Ac2BiSbO2 (P-4m2) / r2SCAN+rVV10 / mean atomic volume 26.7 Å3/atom
Ti2TaRe (F-43m) / r²SCAN / mean atomic volume 16.4 Å3/atom
CdIBr (C2/m) / r2SCAN+rVV10 / mean atomic volume 35.6 Å3/atom
V3MoP4 (P-6m2) / r²SCAN / mean atomic volume 13.8 Å3/atom
Th2PtGe2 (P-4m2) / r²SCAN / mean atomic volume 25.6 Å3/atom
Be(BF4)F (C2) / r2SCAN+rVV10 / mean atomic volume 12.9 Å3/atom
Cu3Te2 (P4mm) / r2SCAN+rVV10 / mean atomic volume 19.2 Å3/atom
ScSeI (Pmmn) / vdW-DF-cx / mean atomic volume 30.0 Å3/atom
Cs3Cd2Cl7 (I4/mmm) / r2SCAN+rVV10 / mean atomic volume 31.0 Å3/atom
LiSrTl (P63/mmc) / GGA-PBEsol / mean atomic volume 28.4 Å3/atom
LaLuHg2 (Fm-3m) / GGA-PBE / mean atomic volume 27.5 Å3/atom
AlF3 (I4132) / r2SCAN+rVV10 / mean atomic volume 15.3 Å3/atom [observed: AlF3 (R-3c): volume = 10.90 Å³/atom (diffraction)]
tetragonal LiYO2 / GGA-PBEsol / mean atomic volume 12.6 Å3/atom [observed: LiYO2 (P21/c): volume = 12.87 Å³/atom (diffraction)]
SrIrPb3 (I4mm) / r²SCAN / mean atomic volume 28.6 Å3/atom
LiSi8 (P-6m2) / r²SCAN / mean atomic volume 18.4 Å3/atom
NaLiAu4 (F-43m) / r²SCAN / mean atomic volume 19.6 Å3/atom